| Formula | Symmetry | System | Method | Remark | Result | lab value |
|---|---|---|---|---|---|---|
| BaAl4O7 | C2/c | neutral oxygen monovacancy (site 3 of 4), 48-atom simulation cell, with respect to the elemental phases | WC | doubtful: it includes the strain energy of another functional's geometry | E_form 5.95 eV | - |
| Hf3TiBi4 | Pmmn | nanosheet, 2-layer slab | rVV10 | - | energy of cleavage 0.52 J m-2 | - |
| Zr2PdNi2 | - | film, in (100) orientation,, roughly 10 angstroms thick, using the ordered phase's crystallographic axes, outermost nickel atoms replaced by iron | hybrid DFT (HSE06) | - | density of electronic states g(E) within roughly 0.2 eV on either side of the Fermi level 0.527 states/eV per atom; spin polarization ratio near the Fermi energy -5.05 %; maximum spin magnetic moment on a single atom 3.181 μB | - |
| Hf3Ru4Al | Pmmm | - | DFT (PBEsol) | - | calculated VBM–CBM gap 0.00 eV | - |
| H2MnP2O7 | C2/c | - | TPSS | - | maximum spin magnetic moment on a single atom 4.582 μB | - |
| FrAuSe(100) slab | Cmcm | 3.6 Å thick film | r²SCAN+D4 | - | CBM depth below vacuum 1.99 eV | - |
| ZnNiGaO4 | Imma | mercury incorporated on the zinc sublattice, site fraction 1/4 | AM05 | - | density of electronic states g(E) within roughly 0.4 eV on either side of the Fermi level 0.283 states/eV per atom; spin polarization ratio near the Fermi energy 64.33 %; M_tot per cell 3.959 μB; maximum spin magnetic moment on a single atom 0.918 μB | - |
| SrCaNI | R3m | neutral strontium monovacancy, 28-atom simulation cell, with respect to the elemental phases | MACE-MPA-0 (machine-learned potential) | - | E_form 2.05 eV | - |
| wolframite-type InVO4 | P2/c | Be substituting for In, 1 in 4 | DFT (PBEsol) | - | M_tot per cell 1 μB; maximum spin magnetic moment on a single atom 0.520 μB | - |
| YDS | P2_1/m | - | vdW-DF2 | - | calculated largest energy gap near the Fermi level 5.479 eV; calculated energy of the lowest unoccupied state relative to the highest occupied state 5.479 eV | - |
| SrMg4 | I4/m | - | MACE-MPA-0 (machine-learned potential) | - | atomic volume 28.0 Å³/atom | SrMg4 (P63/mmc): volume = 30.15 Å³/atom (diffraction) |
| Ga2GeTe | I-42d | - | DFT (PBEsol) | - | incompressibility 52 GPa | - |
| TiMo2NbTe4Se4 | Pm | - | hybrid DFT (HSE06) | doubtful: it includes the strain energy of another functional's geometry | formation energy from the elements -0.65 eV/atom | - |
| CaPb2Te3(010) slab | Immm | 9.6 Å thick film | r²SCAN+rVV10 | - | CBM depth below vacuum 3.37 eV | - |
| Zr2Ni4ZnAl | P-3m1 | - | DFT (r2SCAN) | - | atomic volume 14.4 Å³/atom | - |
| Y3Ru2Au | P4/mmm | (110) surface, 4.8 Å film | DFT (PBEsol) | - | calculated VBM–CBM gap 0.00 eV | - |